With DFT (LDA), we obtain for Sc3FeO6 [R-3] (remark: not the ground state) a highest spin moment of any atom of 4.124 Bohr magnetons.
Calculations on La2Co2Pb [R-3m] with DFT-PBEsol yield a mean atomic volume of 28.6 Å³/atom.
Calculations on Mg2RuH6 [Fm-3m] with DFT-r2SCAN yield a mean atomic volume of 8.0 Å³/atom.
With DFT-PBEsol, we obtain for MnRu4Si3 [I4/mmm] (in the unit cell of MnRu4Ge3) a transverse elastic wave velocity in the polycrystal of 3.252 km/s and a Debye temperature ΘD from the average sound velocity of 456.5 K.
With PET-OMat-S (machine-learned potential), we obtain for Zn8SeS3Te4 [C2] a mean atomic volume of 25.0 Å³/atom.
With MACE-MPA-0 (machine-learned potential), we obtain for Co2Ag3Ir3 [Amm2] a minimum optical phonon frequency ω_min at the Γ point (imaginary modes negative) of 50.05 cm^-1.
Calculations on NaCl (common salt) [R3m] with DFT-PBEsol yield a compression modulus of 17 GPa. In the lab, NaCl (halite, Fm-3m) shows a bulk modulus of 25.2 GPa.
With DFT-PBEsol, we obtain for KPrS2 [R-3m] (+1.6% isotropic strain within the (0001) plane) a lattice parameter a of 4.189 Å, a lattice parameter c of 21.47 Å, a ρ of 3.727 g cm⁻³, a ⟨dNN⟩ of 2.923 Å, a min. S–1NN distance of 2.825 Å and a maximum distance from S to its first-shell neighbors of 2.825 Å. When unstrained KPrS2 (R-3m) is measured, a = 4.192, c = 21.892 Å.
With DFT-r2SCAN, we obtain for Cr2Co5Ni [I4/mmm] a net spin moment of 1.70 μB per atom.
Calculations on CuAl2-type iron digermanide (+1.5% [001] uniaxial strain) with DFT-r2SCAN yield a net spin moment of 0.57 μB per atom.
Calculations on β-mercury(II) sulfide [F-43m] (ε = +3.6% along [110], all other strain components zero) with Stillinger-Weber (force field) yield a strain energy per atom of 10.19 meV per atom and a longitudinal stress in uniaxial tension (+) or compression (−) of 3.545 GPa.
With WC, we obtain for Nb3MoRu2 [P4/mmm] (+0.75% [001] uniaxial strain) (remark: doubtful: the k-mesh, or the interpolation on it, may be too coarse) an average DOS within approximately ±0.2 eV of the Fermi level of 0.798 states/eV per atom.
With PBEsol+D3(BJ), we obtain for In4TeSe2S [P3m1] (remark: doubtful: the gap is so narrow that the bands may be inverted) an electron effective mass of 0.07 mₑ.
With DFT-r2SCAN, we obtain for UNi4Al [F-43m] ((001) in-plane biaxial strain of +3%, no out-of-plane cell relaxation) a minimum optical phonon frequency ω_min at the Γ point (imaginary modes negative) of -48.60 cm^-1.
With PET-MAD-S 1.6 (machine-learned potential), we obtain for Cu2CdTiSe2Te2 [Fmm2] a compression modulus of 58 GPa.
Calculations on Na2LiCoH6 [P-3m1] with MACE-MPA-0 (machine-learned potential) yield an elastic stiffness coefficient c44 of 7.23 GPa, a VRH Poisson's ratio of 0.282, a polycrystalline longitudinal sound velocity of 5.353 km/s, a transverse elastic wave velocity in the polycrystal of 2.951 km/s and a Debye temperature ΘD from the average sound velocity of 446.6 K.
With DFT-PBEsol, we obtain for Pd3Se4 [Fd-3m] (in the unit cell of Mn3Se4) an average DOS within approximately ±0.4 eV of the Fermi level of 0.500 states/eV per atom, a Hill shear modulus of 13.48 GPa, a Hill Young's modulus EH of 38.98 GPa, an elastic stiffness coefficient c11 of 133.5 GPa, an elastic stiffness coefficient c12 of 111.5 GPa and an elastic stiffness coefficient c44 of 15.48 GPa.
Calculations on Lu5TiZn6 [Immm] (on the lattice of Y5TiZn6) with DFT-r2SCAN yield a net spin moment of 0.15 μB per atom.
Calculations on RbCuC2 [P42/mmc] with LC-ωPBE yield a calculated band gap of 8.08 eV.
With DFT-PBEsol, we obtain for In3Te2S2 [C2/m] a formation enthalpy of -0.38 eV per atom.
With PET-MAD-S 1.6 (machine-learned potential), we obtain for WRh3 [I4/mmm] a mean atomic volume of 14.1 Å³/atom. Measurements on WRh3 (P63/mmc) find a volume of 14.00 Å³/atom (diffraction).
With DFT-r2SCAN, we obtain for LaLi3Al2 [P6/mmm] (+1% uniaxial strain along [11-20], other dimensions held) a ⟨dNN⟩ of 2.883 Å, a min. Al–1NN distance of 2.860 Å and a maximum distance from Al to its first-shell neighbors of 3.265 Å.
Calculations on Pd2Pt6In [Imm2] (+2.25% isotropic strain within the (100) plane) with DFT-PBEsol yield a mean atomic volume of 15.5 Å³/atom.
With evGW0@r2SCAN, we obtain for C15H26O3S [P1] (at 1 GPa) (remark: doubtful: the cell may not be fully relaxed) a calculated band gap of 7.29 eV.